Q: What does PBEsol give for Ga2AgZr7 in P4/mmm?
A: The G is 51 GPa and the Young's modulus is 133 GPa.

Task: estimate the r2SCAN+rVV10 result for trirutile magnesium bismuthate.
Answer: formation enthalpy -1.45 eV/atom

Task: estimate the r2SCAN result for Y4C7 in P21/c.
Answer: volumetric mass density 4.58 g/cm3, decomposition energy (negative if stable) -36 meV per atom, cohesive energy per atom 6.79 eV/atom and DOS at EF 0.00 per eV per atom

Q: What does r2SCAN give for Bi3NiBa5 in P63/mcm?
A: The atomic volume is 40.7 A^3/atom.

Q: What does r2SCAN give for a (1 0 0) slab of CoFeSi2 in P21?
A: The work function is 4.63 eV.

Task: estimate the r2SCANh result for Cu11O12 in C2/m.
Answer: atomic volume 10.6 A^3/atom

Task: estimate the r2SCAN result for molybdenum diphosphide in Cmc21.
Answer: atomic volume 14.8 A^3/atom

Task: estimate the r2SCAN result for a (10-11) slab of Co2Mn3As5 in P63/mmc.
Answer: surface formation energy 1.09 J m-2

Q: What does an optimally tuned hybrid with spin-orbit coupling give for ZnLi4Ge2Te3S4 in C2?
A: The computed E_gap is 3.06 eV.

Task: estimate the r2SCANh result for Bi3Ge5BTeO18 in P1.
Answer: formation enthalpy -1.65 eV/atom

Q: What does G0W0 with spin-orbit coupling give for BiO2 in C2/c?
A: The computed E_gap is 2.52 eV.
In the lab, it shows a band gap of 2.0 eV (powder).

Task: estimate the r2SCAN+rVV10 result for Ta5Hf2Ge2C6 in P-3m1.
Answer: volumetric mass density 12.95 g/cm3, cohesive energy per atom 8.01 eV/atom and DOS at EF 0.29 per eV per atom

Q: What does HSE06 give for BSe in P-3m1?
A: The computed E_gap is 2.68 eV.

Q: What does r2SCAN give for YSe2H in Pmn21?
A: The volumetric mass density is 4.35 g/cm3, the decomposition energy (negative if stable) is 34 meV per atom and the cohesive energy per atom is 4.23 eV/atom.

Q: What does r2SCAN give for a (0001) slab of InAsP6 in R3m (remark: on the InP3 side of (0001), nearest to In and P)?
A: The DFT-r2SCAN energy of side-by-side CH4 dissociation products is 0.36 eV.

Task: estimate the r2SCAN result for La3AlO6 in Cmc21.
Answer: formation enthalpy -3.63 eV/atom